First-principles data

DFT-LDA predicts that tin dioxide [P3121, no. 152] (remark: doubtful) has a mean nearest-neighbour (NN) spacing of 1.947 Å and an average of the 4 shortest interatomic distances from the Sn site of 1.956 Å.
DFT (PBEsol) predicts that InAlO3 [R3m, no. 160] (-3% isotropic strain within the (11-20) plane) has a CBM effective mass of 0.27 mₑ.
DFT (PBE) predicts that TiNbO4 [I-4m2] (+2.4% biaxial strain in the (001) plane) has a DOS within ~0.2 eV of E_F of 0.573 states/eV per atom, a spin polarization around the Fermi energy of 62.66 %, a highest spin moment of any atom of 0.425 μB, a strain energy of 11.96 meV atom⁻¹ and a ⟨σ_∥⟩ (tension positive) of 6.570 GPa.
r2SCAN meta-GGA predicts that NbMo3N4 [P-6m2, no. 187] (P-6m2 atomic arrangement with 12% mixed pairs) has a DOS within ~0.4 eV of E_F of 0.437 states/eV per atom and a total energy with respect to the P-3m1-ordered phase of -0.153 meV atom⁻¹.
DFT (PBE) gives MnHgPb [P-43m, no. 215] an atomic volume of 24.5 A^3/atom.
DFT (PBE) predicts that AlIn [P4/mmm, no. 123] (uniaxial strain ε = +4.5% along [001]) has a lowest zone-centre optic mode frequency (negative when imaginary) of 84.66 1/cm.
DFT (PBEsol) predicts that In4AlPAs4 [Cm, no. 8] (-3% isotropic strain within the (010) plane) (remark: doubtful: the gap is so narrow that the bands may be inverted) has a CBM effective mass of 0.03 mₑ.
DFT (PBEsol) gives TiNbS4 [R-3m, no. 166] an atomic volume of 15.9 A^3/atom.
DFT (PBE) predicts that delta′-niobium nitride [P63/mmc, no. 194] (uniaxial strain ε = -1% along [0001]) has a DOS within ~0.2 eV of E_F of 0.210 states/eV per atom, a ⟨v_F⟩ of 4.656 10⁵ m/s, a strain energy of 1.907 meV atom⁻¹ and an axial stress under uniaxial loading (tensile positive) of -5.596 GPa.
DFT (PBEsol) gives 4H-barium manganite (+3% biaxial strain in (11-20), no Poisson relaxation) (remark: not the ground state; doubtful) a strain energy of 21.44 meV atom⁻¹.
DFT-LDA gives YInF6 [P4/mmm, no. 123] a lowest zone-centre optic mode frequency (negative when imaginary) of 25.60 1/cm.
DFT (PBEsol) gives NaVS2 [P-3m1, no. 164] a formation energy from the elements of -1.04 eV per atom.
DFT (PBEsol) predicts that aluminum tantalate [Cmmm, no. 65] has a unit-cell parameter a of 6.390 Å, a b lattice parameter of 6.516 Å, a unit cell dimension c of 2.984 Å, a crystallographic density D_x of 7.270 g/cm3 and a mean nearest-neighbour (NN) spacing of 1.942 Å. In experiments on AlTaO4 (alumotantite, Pbcn), the density is 7.47 g/cm³.
MACE-MPA-0 (machine-learned potential) gives cristobalite silica [P41212, no. 92] an atomic volume of 15.5 A^3/atom. Measurements on SiO2 (P41212) find a volume of 14.11 Å³/atom (10 K, diffraction).
r2SCAN meta-GGA gives Ir3Ge7 [Im-3m] (+1% uniaxial strain along [001], other dimensions held) a mean nearest-neighbour (NN) spacing of 2.548 Å, a min. Ge–1NN distance of 2.506 Å and a distance from Ge to its farthest first-shell neighbor of 2.606 Å.
r2SCAN meta-GGA predicts that Ga2AlN3 [Imm2, no. 44] (uniaxial strain ε = +2% along [010]) has a static ε_r of 9.3.
DFT (PBEsol) gives CaTi2SnO6 [P4/mmm, no. 123] (in the PbTi2SnO6 lattice) a mean nearest-neighbour (NN) spacing of 2.116 Å and an average of the 12 shortest interatomic distances from the Ca site of 2.750 Å.
r²SCAN0 gives ZrTiO4 [F-43m] (on the lattice of GeTiO4) a computed E_g of 7.57 eV. Experiment gives unstrained ZrTiO4 (alloy, Pbcn) a band gap of 3.65 eV (diffuse reflectance at room temperature).
optB88-vdW predicts that Sn4S3Se4Te [P3m1, no. 156] has a formation energy from the elements of -0.13 eV per atom.
CHGNet 0.3.0 (machine-learned potential) gives SnGeSTe [R3m, no. 160] (-3.6% isotropic strain within the (0001) plane) (remark: without LO-TO splitting) a highest optical phonon frequency at Γ of 159 1/cm.
HSE06@PBE gives cubic CsPbF3 [Pm-3m] a computed E_g of 3.97 eV.
RPBE predicts that ScInN2 [R-3m] has a formation energy from the elements of -0.60 eV per atom.
optB88-vdW gives In4GaBN6 [Cm, no. 8] a CBM effective mass of 0.09 mₑ.
GFN1-xTB (tight binding) predicts that PbSi4C7 [P-6, no. 174] has a computed minimum direct band gap of 0.555 eV.
DFT-LDA predicts that Mo3ReTe8 [Pmm2, no. 25] has a DOS within ~0.4 eV of E_F of 0.241 states/eV per atom.
DFT (PBEsol) predicts that dolomite (CaMgC2O6) has a formation energy from the elements of -2.23 eV per atom. Experiment gives it a formation enthalpy of -2326.3 kJ/mol (dolomite, 298 K).
PBEsol+D3(BJ) gives Zn4SnSiO8 [I-4, no. 82] a computed minimum direct band gap of 1.903 eV.
PET-OMat-S (machine-learned potential) gives Co2NiAg [I4/mmm, no. 139] (remark: without LO-TO splitting) a highest optical phonon frequency at Γ of 245 1/cm.
vdW-DF2 predicts that RbKCd2F6 [Fm-3m] has a CBM effective mass of 0.43 mₑ.
SevenNet-0 (machine-learned potential) gives CoPt2Si6 [Immm, no. 71] (at 2.5 GPa) an atomic volume of 14.8 A^3/atom.
DFT (PBE) predicts that Mn4PtHg [Pmc21, no. 26] has a highest spin moment of any atom of 3.500 μB.
AM05 gives PtNiGa2 [P4/mmm, no. 123] an atomic volume of 13.2 A^3/atom.